{"formula": "cadmium monosulfide", "sg": "R3m, no. 160", "case": "P = 4.5 GPa", "xc": "HSE06", "volume [Å³ per atom]": 24, "experiment": "CdS (F-43m) at ambient pressure: volume = 24.81 Å³/atom (diffraction)"}
{"formula": "dibismuth tritelluride", "sg": "P-3m1, no. 164", "xc": "r²SCAN+D3(BJ)", "volume [Å³ per atom]": 36, "experiment": "Bi2Te3 (R-3m): volume = 33.95 Å³/atom (diffraction)"}
{"formula": "C₁₀H₆Ga₂F₄N₄", "sg": "C2/m, no. 12", "case": "uniaxially strained by +1.5% along [001]", "xc": "r²SCAN+rVV10", "volume [Å³ per atom]": 12}
{"formula": "rosiaite-type lead metaantimonate", "xc": "r2SCAN", "mean electron mass [electron masses]": 0.41}
{"formula": "CsH₆MnNa", "sg": "F-43m, no. 216", "xc": "PBEsol", "density [g/cm³]": 2.537, "mean distance to the nearest neighbour [Å]": 1.935, "lattice constant a [Å]": 8.280, "mean distance from the Cs site to its 12 nearest neighbours [Å]": 2.959}
{"formula": "AlGeTe₃", "sg": "P-31m, no. 162", "xc": "r²SCAN+rVV10", "hole mass (harmonic mean over directions) [m_e]": 0.314}
{"formula": "Cu₂FePd₄Pt₂", "sg": "Imm2, no. 44", "xc": "LDA", "density of states within about 0.2 eV of the Fermi level [states/eV per atom]": 0.676, "spin polarisation near the Fermi level [%]": -15.50, "largest spin moment on one atom [μB]": 3.039}
{"formula": "MnS₂Te", "sg": "R-3m, no. 166", "case": "under biaxial strain of +1% in the (0001) plane", "xc": "r2SCAN", "density of states within about 0.2 eV of the Fermi level [states/eV per atom]": 0.551, "mean Fermi velocity [10⁵ m/s]": 4.845, "spin polarisation near the Fermi level [%]": 48.28, "largest spin moment on one atom [μB]": 4.045}